We ran PBE+D3(BJ) on ReSnS2Se2 (P3m1) (at a pressure of 1.5 GPa) and found that its lattice parameter a is 3.472 angstrom, its unit cell dimension c is 11.65 angstrom, its calculated density is 7.199 g cm⁻³, its nearest-neighbor distance averaged over all atoms is 2.537 angstrom and its mean Sn-site bond distance (CN = 6) is 2.634 angstrom. When LiBeAs (lithium beryllium arsenide) (P4/nmm) is calculated with DFT (LDA), the lattice parameter a is 3.682 angstrom, the unit cell dimension c is 6.069 angstrom, the calculated density is 3.668 g cm⁻³, the nearest-neighbor distance averaged over all atoms is 2.396 angstrom, the minimum distance from As to its nearest neighbors is 2.298 angstrom and the distance from As to its farthest first-shell neighbor is 2.298 angstrom. Experimentally, it has a = 3.749, c = 6.219 Å (X-ray diffraction) and a density of 3.41 g/cm³ (ZrSiS type, single crystal). We ran DFT-PBE on FeCo3S8 (iron cobalt sulfide) (R-3) (-2% (0001) biaxial strain) and found that its lattice parameter a is 7.587 angstrom, its unit cell dimension c is 9.625 angstrom, its calculated density is 5.078 g cm⁻³, its nearest-neighbor distance averaged over all atoms is 2.203 angstrom, its minimum distance from S to its nearest neighbors is 2.176 angstrom and its distance from S to its farthest first-shell neighbor is 2.309 angstrom. When WMo3S8 (Pmm2) (+0.75% biaxial strain in the (010) plane) is calculated with r2SCAN+D3(BJ), the lattice parameter a is 3.193 angstrom, the lattice parameter b is 12.30 angstrom, the unit cell dimension c is 5.532 angstrom, the calculated density is 5.564 g cm⁻³, the nearest-neighbor distance averaged over all atoms is 2.405 angstrom and the minimum distance from W to its nearest neighbors is 2.401 angstrom. When TiVO4 (titanium vanadium oxide) (I-4m2) (-1% (110) biaxial strain) is calculated with DFT-PBEsol, the lattice parameter a is 3.744 angstrom, the unit cell dimension c is 9.269 angstrom, the calculated density is 4.162 g cm⁻³, the nearest-neighbor distance averaged over all atoms is 1.906 angstrom, the minimum distance from V to its nearest neighbors is 1.899 angstrom and the distance from V to its farthest first-shell neighbor is 1.919 angstrom. When GeSi2N4 (Pm) (-1% uniaxial strain parallel to [001]) is calculated with DFT-PBE, the lattice parameter a is 7.811 angstrom, the lattice parameter b is 2.989 angstrom, the unit cell dimension c is 7.734 angstrom, the calculated density is 3.903 g cm⁻³, the nearest-neighbor distance averaged over all atoms is 1.761 angstrom and the minimum distance from Si to its nearest neighbors is 1.722 angstrom. When ZrVCo6 (P63/mmc) is calculated with DFT-PBE, the lattice parameter a is 5.164 angstrom and the unit cell dimension c is 8.370 angstrom. We ran DFT-PBEsol on Ni4SiGe3 (Cm) (-1.6% uniaxial strain parallel to [100]) and found that its lattice parameter a is 11.38 angstrom, its lattice parameter b is 3.737 angstrom, its unit cell dimension c is 4.889 angstrom, its calculated density is 7.828 g cm⁻³, its nearest-neighbor distance averaged over all atoms is 2.373 angstrom and its minimum distance from Si to its nearest neighbors is 2.325 angstrom. We ran DFT-PBE on Ge7S2Se5 (Immm) and found that its lattice parameter a is 3.958 angstrom, its lattice parameter b is 5.603 angstrom, its unit cell dimension c is 27.72 angstrom, its calculated density is 5.226 g cm⁻³ and its nearest-neighbor distance averaged over all atoms is 2.769 angstrom. When a free-standing 2D crystal of NiClI is calculated with DFT-PBEsol, the lattice parameter a is 3.662 angstrom, the nearest-neighbor distance averaged over all atoms is 2.497 angstrom and the geometric thickness (center to center of the outermost atoms) is 2.765 angstrom. When TiMoSe2 (titanium molybdenum selenide) (P-3m1) is calculated with DFT-PBE, the lattice parameter a is 3.398 angstrom, the unit cell dimension c is 6.802 angstrom, the calculated density is 7.367 g cm⁻³ and the nearest-neighbor distance averaged over all atoms is 2.589 angstrom. When CuAl2-type Zr2Ni (+0.8% (001) biaxial strain) is calculated with DFT-PBE, the lattice parameter a is 6.554 angstrom, the unit cell dimension c is 5.193 angstrom, the calculated density is 7.180 g cm⁻³, the nearest-neighbor distance averaged over all atoms is 2.716 angstrom, the minimum distance from Ni to its nearest neighbors is 2.597 angstrom and the distance from Ni to its farthest first-shell neighbor is 2.776 angstrom. Experimentally, unstrained Zr2Ni (CuAl2 (C16) type, I4/mcm) has a = 6.483, c = 5.267 Å (298 K). Experimentally, unstrained Zr2Ni (I4/mcm) has a density of 7.234 g/cm³ (single crystal, 293 K). We ran DFT-PBEsol on Pd2GeSi (P21) (+0.8% (001) biaxial strain) and found that its lattice parameter a is 4.992 angstrom, its lattice parameter b is 4.743 angstrom, its unit cell dimension c is 5.065 angstrom, its calculated density is 8.739 g cm⁻³, its nearest-neighbor distance averaged over all atoms is 2.491 angstrom and its minimum distance from Ge to its nearest neighbors is 2.618 angstrom. We ran DFT-PBE on CoZrP2 (cobalt zirconium phosphide) (P4/nmm) (+2% uniaxial strain parallel to [001]) and found that its lattice parameter a is 3.578 angstrom, its unit cell dimension c is 9.091 angstrom, its calculated density is 6.053 g cm⁻³, its nearest-neighbor distance averaged over all atoms is 2.443 angstrom, its minimum distance from P to its nearest neighbors is 2.243 angstrom and its distance from P to its farthest first-shell neighbor is 2.761 angstrom. We ran DFT (LDA) on Sc3GaO6 (scandium gallium oxide) (R3) (at a pressure of 8 GPa) and found that its lattice parameter a is 5.144 angstrom, its unit cell dimension c is 13.57 angstrom, its calculated density is 4.816 g cm⁻³, its nearest-neighbor distance averaged over all atoms is 1.966 angstrom, its minimum distance from O to its nearest neighbors is 1.918 angstrom and its distance from O to its farthest first-shell neighbor is 2.149 angstrom. When Ni8GeSi7 (Pm) is calculated with DFT-r2SCAN, the lattice parameter a is 5.174 angstrom, the lattice parameter b is 3.328 angstrom, the unit cell dimension c is 11.22 angstrom, the calculated density is 6.353 g cm⁻³, the nearest-neighbor distance averaged over all atoms is 2.273 angstrom and the β (conventional cell) is 90.04 °.